| compound | symmetry | case | method | mean atomic volume [Å³/atom] | measured |
|---|---|---|---|---|---|
| TiSn3Sb5 | C2/m | - | r2SCAN+rVV10 | 27.1 | - |
| Al2MoO6 | P42/mnm | - | r2SCAN | 9.6 | - |
| trigonal K3Mg3Al5Ir4O24 | P312, trigonal | - | r2SCAN+rVV10 | 14.4 | - |
| Ni2Pd9CdTe2 | P4/mmm | - | r2SCAN | 16.7 | - |
| monoclinic Ga3P4 | Cm, monoclinic | - | r2SCAN+rVV10 | 20.1 | - |
| orthorhombic Y2Zn2O5 | Pnma, orthorhombic | - | r2SCAN | 12.6 | - |
| cubic Na2OsF7 | Fd-3m, cubic | - | r2SCAN | 13.1 | - |
| orthorhombic NiTi2V2N3 | Cmcm, orthorhombic | - | r2SCAN | 10.0 | - |
| monoclinic Y2MnBBi | C2, monoclinic | - | r2SCAN+rVV10 | 21.5 | - |
| monoclinic Ni3Ga2Ge | C2/m, monoclinic | - | r2SCAN | 13.0 | - |
| triclinic YWSbO7 | P-1, triclinic | - | r2SCAN+rVV10 | 12.0 | - |
| Sc2InN2 | Immm | - | r2SCAN | 16.5 | - |
| tetragonal BaInAlSi | I41, tetragonal | - | r2SCAN | 26.5 | - |
| SnSb2Se3S | R3m | - | r2SCAN+rVV10 | 26.3 | - |
| orthorhombic NiFe2Se3 | Cmme, orthorhombic | - | r2SCAN+rVV10 | 19.9 | - |
| tetragonal Tl4TiO4 | I-4, tetragonal | - | r2SCAN | 21.5 | - |
| rhombohedral Sr3NiPd8 | R3m, rhombohedral | - | PBEsol | 18.5 | - |
| ZrTi2C | C2/m | - | r2SCAN | 15.5 | - |
| AgTaS3 | Cc | - | r2SCAN | 21.7 | AgTaS3 (Cmc21): volume = 18.39 Å³/atom (diffraction) |
| tetragonal ScTi4Mn2 | I4/mmm, tetragonal | - | PBEsol | 15.2 | - |
| monoclinic Ru2VO6 | P21/c, monoclinic | no spin | r2SCAN+U | 10.1 | - |
| Cr4Si3 | C2/m | - | r2SCAN | 14.6 | - |
| triclinic GeV2S5 | P-1, triclinic | - | r2SCAN+rVV10 | 19.5 | - |
| chalcopyrite CdGeAs2 | - | - | r2SCAN+rVV10 | 24.9 | - |
| cubic LuRu2Sb | Fm-3m, cubic | - | r2SCAN | 16.9 | - |
| monoclinic Cr2SnO5 | C2/c, monoclinic | - | r2SCAN+U+rVV10 | 10.4 | - |
| GaRhO2(SeO3) | P212121 | no spin | r2SCAN+U+rVV10 | 11.0 | - |
| RbPaS3 | Pm-3m | - | HSEsol | 28.1 | - |
| tetragonal ZnAl2SiN4 | I-42m, tetragonal | - | r2SCAN | 10.3 | - |
| Ba2O | P3m1 | - | r2SCAN | 34.1 | - |
| triclinic Ni2W3Cl14 | P-1, triclinic | - | r2SCAN+U+rVV10 | 25.0 | - |
| W3Ru3Cd | Cm | - | r2SCAN | 15.7 | - |